Simulation summary

SevenNet-0 (machine-learned potential) predicts that orthorhombic Hf$_{2}$TiNbN$_{4}$ (space group No. 65) (+1% biaxial strain in the (001) plane) has an atomic volume of 11.2 A^3/atom.
MACE-MPA-0 (machine-learned potential) gives orthorhombic Li$_{4}$Fe$_{4}$PAs$_{3}$ (space group No. 38) an atomic volume of 14.2 A^3/atom.
GGA-PBEsol gives trigonal Co$_{4}$Cu$_{3}$ (space group No. 156) an atomic volume of 10.8 A^3/atom.
GGA-PBEsol predicts that monoclinic RuIr (space group No. 12) has an atomic volume of 13.7 A^3/atom.
MEAM (force field) predicts that orthorhombic CoCu (space group No. 25) has an atomic volume of 11.6 A^3/atom.
GGA-PBE gives Br$_2$LiN$_2$Sc (space group P2$_1$/c) an atomic volume of 23.9 A^3/atom.
In experiments on AlN (P63mc), the volume is 10.43 Å³/atom (diffraction). GGA-PBE predicts that w-aluminum nitride has an atomic volume of 10.6 A^3/atom.
In experiments on unstrained ZnIn2Se4 (I-4), the volume is 26.60 Å³/atom (diffraction). GGA-PBE predicts that tetragonal zinc indium selenide (space group No. 82) (-1% biaxial strain in the (001) plane) has an atomic volume of 28.1 A^3/atom.
GGA-PBE gives cubic ordered Mg$_{0.75}$Zn$_{0.25}$O (space group No. 221) (+1% uniaxial strain along [110]) an atomic volume of 9.8 A^3/atom.
r²SCAN gives trigonal Ru$_{6}$Ir (space group No. 164) (+0.8% biaxial strain in the (10-10) plane) an atomic volume of 13.8 A^3/atom.
In experiments on TiO2 (I41/amd), the volume is 11.35 Å³/atom (298 K, diffraction). GGA-PBEsol gives anatase titanium dioxide an atomic volume of 11.3 A^3/atom.
GGA-PBE gives Ni2Pt2GeSi3 (space group Pm) (at 5 GPa) an atomic volume of 13.9 A^3/atom.